DFT results

When YAuO2 (P63/mmc) is calculated with MS-PBEl, the V/N is 16.8 A^3/atom.
We ran r2SCAN+SOC on Pb2ZnBeP2As2 (P1) (remark: doubtful: it includes the strain energy of another functional's geometry) and found that its ΔHf is -0.09 eV atom⁻¹.
We ran r²SCAN on ordered Cs0.5K1.5AuBi (Pm) (remark: doubtful) and found that its ε(0) is 13.7.
We ran WC on Mg2CaSb2 (P-3m1) (P = 4 GPa) and found that its calculated band-gap energy is 0.56 eV.
We ran PBEsol on Ba3B2Sn3O12 (P-62m) (at the lattice parameters of Ba3B2Ti3O12) and found that its min. optical phonon freq. at Γ (imag. as negative) is 33.74 cm^-1, its average electronic part of the relative permittivity is 3.821, its n_avg (long-wavelength limit, mean over directions) is 1.955 and its optical anisotropy Δn (ne − no) is -0.028.
When wurtzite carborundum (ε_[1-100] = +0.8%, uniaxial) is calculated with PBEsol, the ΔE vs. the undeformed cell is 0.919 meV/atom and the applied uniaxial stress (σ > 0 for tension) is 3.774 GPa.
We ran r²SCAN on Pd2SrP2 (I4/mmm) and found that its e-ph resistivity at room temperature (I ∥ ab) is 36.40 micro-ohm cm, its ρph(300 K) along c is 13.84 micro-ohm cm, its electron-phonon mass enhancement parameter λ is 0.527 and its 300 K electron mean free path is 6.514 nm. Experiment gives it an electron–phonon coupling constant of 0.42 (single crystal, by McMillan's formula).
We ran MS-PBEl on ordered Ta0.5Nb2.5Ir (I4/mmm) and found that its ΔHf is -0.28 eV atom⁻¹.